Calculated properties

Within DFT (PBE), monoclinic In2GaAlSb4 (Pm) is found to have an average volume per atom of 33.2 Å3/atom. Zn2Cd2S2TeSe (P-421m) (2 + 2 superlattice) was studied in Stillinger-Weber (force field), where its average volume per atom equals 25.1 Å3/atom. Within SevenNet-0 (machine-learned potential), Y2Ir2MgAl (Pmma) (1 + 1 superlattice) is found to have an average volume per atom of 19.5 Å3/atom. Within DFT-LDA, orthorhombic In2Ga2Sb3P (Cmm2) (superlattice period 1 + 1) is found to have an average volume per atom of 28.2 Å3/atom. Within r2SCAN+rVV10, face-centered cubic gold is found to have an average volume per atom of 17.4 Å3/atom. When it is measured, the volume is 16.96 Å³/atom (diffraction). SiGe (P-6m2) was studied in DFT (PBEsol), where its average volume per atom equals 21.2 Å3/atom. orthorhombic SnSi2 (Imma) was studied in DFT (PBE), where its average volume per atom equals 24.8 Å3/atom. Within DFT (PBEsol), tetragonal CoNiSi4 (P4/mmm) (superlattice period 1 + 1) is found to have an average volume per atom of 12.6 Å3/atom. Within DFT (PBEsol), monoclinic Al4N2PAs (Pm) is found to have an average volume per atom of 15.4 Å3/atom. tetragonal TiTaRu2 (P4/mmm) was studied in MACE-MPA-0 (machine-learned potential), where its average volume per atom equals 15.2 Å3/atom. Within PBE+D3(BJ), monoclinic Sn2TeSSe2 (Cm) (superlattice period 1 + 1) is found to have an average volume per atom of 26.3 Å3/atom. Within DFT (PBE), hexagonal Co2SSe (P-6m2) is found to have an average volume per atom of 13.6 Å3/atom.